chalcopyrite magnesium silicon phosphide in I-42d, ε_[110] = +2%, uniaxial / AM05 / volume 21.1 Å³ per atom [measured: unstrained MgSiP2 (I-42d): volume = 20.65 Å³/atom (diffraction)]
magnesium sulfate in I-4, ε_[001] = +1%, uniaxial / OFR2 / volume 16.1 Å³ per atom [measured: unstrained MgSO4 (Pnma): volume = 11.35 Å³/atom (diffraction)]
Mg3CdSe4 in P-4m2 / SG4 / volume 26.6 Å³ per atom
SrAl2O4 in Pnma, at 2.5 GPa / r2SCAN+rVV10 / volume 10.0 Å³ per atom [measured: SrAl2O4 (P21) at ambient pressure: volume = 13.71 Å³/atom (diffraction)]
Li3InMn4Sn4 in I4mm / r2SCAN / volume 21.3 Å³ per atom
BaRuAs in P4/nmm / OFR2 / volume 28.2 Å³ per atom
Sc2HfAg in P4/mmm / r2SCAN / volume 21.5 Å³ per atom
wurtzite gallium nitride in P63mc / Stillinger-Weber (force field) / volume 11.5 Å³ per atom [measured: volume = 11.52 Å³/atom (diffraction)]
phosphorus trifluoride in Ama2, at 1 gigapascals / PBEsol+D3(BJ) / volume 13.5 Å³ per atom
zinc-blende ZnSe in F-43m, +0.5% uniaxial strain along [110] / PBEsol / volume 22.4 Å³ per atom [measured: unstrained ZnSe (F-43m): volume = 22.55 Å³/atom (diffraction)]
InGa3P3Sb in R3m / LDA / volume 23.0 Å³ per atom
Mn3FeB4 in Pm / PET-OMat-S (machine-learned potential) / volume 8.3 Å³ per atom